{"compound": "Rh2GdP2", "space_group": "P4/nmm", "method": "r2SCAN", "mass per unit volume [g/cc]": 8.79, "energy above the convex hull of competing phases [meV atom⁻¹]": 39, "crystal binding energy relative to isolated atoms [eV atom⁻¹]": 5.52, "N(E_F) [per eV per atom]": 0.45}
{"compound": "I", "space_group": "C2/m", "system": "no spin", "method": "r²SCAN+D3", "mass per unit volume [g/cc]": 5.02, "N(E_F) [per eV per atom]": 0.28, "lab value": "I2 (rhombic, Cmce): density 4.93 g/cm³"}
{"compound": "BaB2S4", "space_group": "Cc", "method": "r2SCAN", "cell volume per atom [A^3/atom]": 22, "lab value": "volume 20.99 Å³/atom (diffraction)"}
{"compound": "Cr3K2F9", "space_group": "Cm", "method": "r²SCAN+U", "ΔE_f [eV atom⁻¹]": -2.9}
{"compound": "Ti4UN5", "space_group": "R-3m", "method": "r2SCAN", "ΔE_f [eV atom⁻¹]": -1.8}
{"compound": "Au2SmGe2", "space_group": "P4/nmm", "method": "r2SCAN", "cell volume per atom [A^3/atom]": 20}
{"compound": "ilmenite-type SnCaO3", "method": "r2SCAN", "electronic contribution to the dielectric constant from r2SCAN": 3.58}
{"compound": "FeBaLiSe3", "space_group": "C2/m", "system": "transition: Néel", "method": "r²SCAN linear response", "Weiss temperature from linear-response exchange parameters [K]": -960}
{"compound": "InZrPd2", "space_group": "Fm-3m", "method": "PBE", "ΔE_f [eV atom⁻¹]": -0.7}
{"compound": "FeLi2O3", "space_group": "Cmc2_1", "method": "r2SCAN", "max. atomic moment [μB]": 2.75, "saturation magnetization [T]": 0.00, "min(E_non-FM) − E_FM [meV per magnetic atom]": -100.9}
{"compound": "Mn4O5", "space_group": "P2_1/m", "method": "r²SCAN+U", "cell volume per atom [A^3/atom]": 11}
{"compound": "ThCr2Si2-type Ru2BaAs2", "method": "r2SCAN", "shear modulus G [GPa]": 42, "elastic modulus [GPa]": 108}
{"compound": "GdNaF4", "space_group": "P3", "method": "r2SCAN", "calculated band-gap energy [eV]": 6.4}
{"compound": "VNa2IO7", "space_group": "Pmna", "method": "r²SCAN+U", "ΔE_f [eV atom⁻¹]": -1.5}
{"compound": "LiV2O4", "space_group": "P2/m", "method": "r2SCAN", "max. atomic moment [μB]": 1.27, "saturation magnetization [T]": 0.55, "abs(P(E_F)) [%]": 100, "min(E_non-FM) − E_FM [meV per magnetic atom]": 48}
{"compound": "Co2PO4F", "space_group": "C2/m", "method": "r²SCAN+U", "magnetization M [μ_B/atom]": 0.0}
{"compound": "NbCoI6", "space_group": "Pc", "method": "r²SCAN+U+rVV10", "remark": "the magnetic order is undecided", "magnetization M [μ_B/atom]": 0.2}
{"compound": "ZnMgBa2Ge2", "space_group": "P-4m2", "method": "r2SCAN", "magnetization M [μ_B/atom]": 0.0}
{"compound": "AgCs3Te2", "space_group": "R-3m", "method": "r²SCAN+rVV10", "ΔE_f [eV atom⁻¹]": -1.0}
{"compound": "Au2RbBr7", "space_group": "P1", "method": "r²SCAN+rVV10", "cell volume per atom [A^3/atom]": 31}
{"compound": "GaIrNbLi", "space_group": "F-43m", "method": "PBE", "magnetization M [μ_B/atom]": 0.0}
{"compound": "CuCdCl4·4H2O", "space_group": "P-1", "method": "r²SCAN+rVV10", "mass per unit volume [g/cc]": 2.93, "energy above the convex hull of competing phases [meV atom⁻¹]": -12, "crystal binding energy relative to isolated atoms [eV atom⁻¹]": 3.36}
{"compound": "Ag2S", "space_group": "Cmcm", "method": "AFQMC on cohesion (against r²SCAN+rVV10)", "AFQMC correction to the cohesive energy [eV atom⁻¹]": -0.29}
{"compound": "HgRb2Te2", "space_group": "Ibam", "method": "PBE", "cell volume per atom [A^3/atom]": 44}
{"compound": "WO3", "space_group": "Cmcm", "method": "r²SCAN+rVV10", "magnetization M [μ_B/atom]": 0.0}
{"compound": "MgNa2Se2", "space_group": "Pbcn", "method": "r²SCAN+rVV10", "magnetization M [μ_B/atom]": 0.0}
{"compound": "CrSnF6", "space_group": "I4/mmm", "method": "r²SCAN+U", "max. atomic moment [μB]": 3.14, "saturation magnetization [T]": 0.35, "min(E_non-FM) − E_FM [meV per magnetic atom]": 3}
{"compound": "AgSrP", "space_group": "P6_3/mmc", "method": "HSE06", "calculated E_g (direct) [eV]": 0.89}
{"compound": "Al4Cu4Mn4Y", "space_group": "I4/mmm", "method": "r2SCAN", "max. atomic moment [μB]": 3.44, "min(E_non-FM) − E_FM [meV per magnetic atom]": -246.4}
{"compound": "Pa3ZrS4", "space_group": "Pm-3m", "method": "PBEsol, quasi-harmonic to first order", "average linear thermal expansion coefficient at 300 K (PBEsol) [ppm/K]": 7.6, "average linear thermal expansion coefficient from 300 to 1000 K calculated with PBEsol [ppm/K]": 8.6, "average Grüneisen parameter at 300 K (PBEsol)": 1.71}
{"compound": "NiLaCaN2", "space_group": "Cmcm", "method": "r2SCAN", "mass per unit volume [g/cc]": 5.14, "energy above the convex hull of competing phases [meV atom⁻¹]": 127, "crystal binding energy relative to isolated atoms [eV atom⁻¹]": 4.99, "N(E_F) [per eV per atom]": 0.32}
{"compound": "Pt5P2", "space_group": "C2/c", "system": "spin polarisation off", "method": "PBE", "cell volume per atom [A^3/atom]": 16}